GGA-PBEsol run on Ba3Lu2S6 (space group I4/mmm) finished: volume = 28.5 Å³/atom
DFT-LDA run on monoclinic Ni3Cu3Sn2 (space group Pm), (001) biaxial strain, ε = -1.5% finished: volume = 12.5 Å³/atom
SevenNet-0 (machine-learned potential) run on tetragonal Ce2SnSiO8 (space group I-4m2) finished: volume = 14.3 Å³/atom
MACE-MPA-0 (machine-learned potential) run on Ta2O5 (space group I4/mmm), at 2.5 GPa finished: volume = 18.6 Å³/atom; vs measured: Ta2O5 (Pmmm) at ambient pressure: volume 12.73 Å³/atom (diffraction)
GGA-PBEsol run on monoclinic Hf5ZrN6 (space group P2/m), (001) biaxial strain, ε = -1% finished: volume = 11.3 Å³/atom
rigid-ion Morse (force field) run on Mg2Zn3O5 (space group R3m), -0.75% biaxial strain in the (11-20) plane finished: volume = 11.7 Å³/atom
PBE+U run on orthorhombic Mg2Gd5As6 (space group Pbam) finished: volume = 24.5 Å³/atom
GGA-PBEsol run on rhombohedral W4RuNi (space group R-3m) finished: volume = 16.5 Å³/atom
MACE-MPA-0 (machine-learned potential) run on Pb2Ge5Si5 (space group P3m1), -0.8% biaxial strain in the (0001) plane finished: volume = 24.6 Å³/atom
r2SCAN+rVV10 run on cerussite (lead carbonate) (space group Pnma), (001) biaxial strain, ε = +2% finished: volume = 13.1 Å³/atom; vs measured: unstrained PbCO3 (Pnma): volume 13.54 Å³/atom (diffraction)
GGA-PBEsol run on Be2MgZn2O5 (space group Cm), +1.5% biaxial strain in the (001) plane finished: volume = 9.7 Å³/atom
GGA-PBEsol run on cubic palladium silicide (space group Fm-3m) finished: volume = 15.1 Å³/atom; vs measured: Pd2Si (P-62m): volume 13.94 Å³/atom (diffraction)
GGA-PBE run on KIO3 (space group P1) finished: volume = 18.7 Å³/atom; vs measured: volume 17.78 Å³/atom (diffraction)
GGA-PBE run on orthorhombic Hf2TiMoSi4 (space group Pmm2) finished: volume = 16.3 Å³/atom
revPBE+D3(BJ) run on tetragonal Cs2LiInBr6 (space group P4/mmm) finished: volume = 34.2 Å³/atom
GGA-PBEsol run on HfZrN2 (space group P4mm) finished: volume = 11.6 Å³/atom
GGA-PBEsol run on Cd4Se3S (space group Pm-3m) finished: volume = 21.8 Å³/atom
rev-vdW-DF2 run on SnWSeTe3 (space group P3m1) finished: volume = 27.2 Å³/atom
revPBE run on SrTiO3 (space group P4mm), +1.6% biaxial strain in the (001) plane finished: volume = 12.8 Å³/atom; vs measured: unstrained SrTiO3 (Pm-3m): volume 11.91 Å³/atom (diffraction)
GGA-PBEsol run on orthorhombic Ta3VC4 (space group Pmmm) finished: volume = 10.5 Å³/atom
PET-OMat-S (machine-learned potential) run on rhombohedral PtNi3Si4 (space group R3), (0001) biaxial strain, ε = -4.5% finished: volume = 12.0 Å³/atom
PET-OMat-S+D3(BJ) (machine-learned potential) run on hexagonal In2SbI (space group P6_3mc), (0001) biaxial strain, ε = +2% finished: volume = 41.2 Å³/atom
GGA-PBEsol run on rhombohedral NaPt2S3 (space group R-3m) finished: volume = 20.3 Å³/atom
r2SCAN+D3(BJ) run on trigonal tellurium finished: volume = 34.1 Å³/atom; vs measured: volume 34.00 Å³/atom (diffraction)